Computed values

DFT (PBEsol) gives Mn2InGa (P4/mmm) a mean atomic volume of 14.4 Å^3/atom.

HISS predicts that LaAlSeS (Pm) ((001) plane strained biaxially by -0.8%) has a mean atomic volume of 23.4 Å^3/atom.

HISS gives WPtAg (P4/nmm) a mean atomic volume of 15.9 Å^3/atom.

As measured, VPt (P4/mmm) has a volume of 14.08 Å³/atom (diffraction). mBEEF gives B19 VPt (Pmma) a mean atomic volume of 13.7 Å^3/atom.

In the lab, unstrained PdP2O6 (Pmna) shows a volume of 13.41 Å³/atom (diffraction). DFT (PBEsol) gives PdP2O6 (Pmna) (-1.5% uniaxial strain along [100]) a mean atomic volume of 13.8 Å^3/atom.

HISS predicts that BeSnGe2P4 (I-4) has a mean atomic volume of 20.2 Å^3/atom.

PET-OMAD-S (machine-learned potential) gives Li6SbAs (P-6m2) (superlattice, 1/1 stacking) a mean atomic volume of 17.5 Å^3/atom.

MACE-MPA-0 (machine-learned potential) gives Pb2SnSSe2 (I4mm) a mean atomic volume of 28.4 Å^3/atom.

DFT (r2SCAN) predicts that LiAgPbSnS2Se2 (P1) has a mean atomic volume of 25.3 Å^3/atom.

DFT (PBEsol) gives TaNb2Au6 (R-3m) (at 4 GPa) a mean atomic volume of 16.5 Å^3/atom.

HISS predicts that Pd4Sn (P2/m) (remark: doubtful: it relaxed to a cell whose proportions differ from the given one's by over 8%) has a mean atomic volume of 17.3 Å^3/atom.

DFT (r2SCAN) gives Sn6Si3Ge (R3m) ([11-20] axis strained uniaxially by -1%) a mean atomic volume of 28.9 Å^3/atom.